- Cs1 Se1 Te1 Y1 [R3m]: HSE06 theoretical smallest direct gap 2.807 eV
- Mg2 S1 Se1 [P-4m2], ε_biax = +1.5% in the (100) plane: HSE06 theoretical smallest direct gap 3.668 eV
- Mo1 Te2 [P-6m2]: HSE06 theoretical smallest direct gap 1.549 eV [experimental value: Mo1 Te2 (P63/mmc): smallest direct gap 1.06 eV (spectroscopic ellipsometry)]
- Cd2 Ra1 Sb2 [P-3m1]: HSE06 theoretical smallest direct gap 0.470 eV
- Cd1 S4 Zn3 [Amm2]: HISS theoretical smallest direct gap 3.480 eV [experimental value: Cd0.25Zn0.75S (alloy, P63mc): band gap 3.2 eV (film, optical absorption)]
- wolframite-type MgWO4 [P2/c], applied [100]–[010] shear of +1.12%: HSEsol theoretical smallest direct gap 4.868 eV [experimental value: unstrained MgWO4 (wolframite, P2/c): band gap 4.06 eV (direct, optical absorption)]
- Be1 P4 Si1 Sn1 Zn1 [I-4], cell parameters taken from BeCdSnSiP4: PBEsol+D3(BJ) theoretical smallest direct gap 1.422 eV
- Cd1 In1 P1 Se1 [R3m], cell parameters taken from CdInPS: evGW0@r2SCAN theoretical smallest direct gap 1.607 eV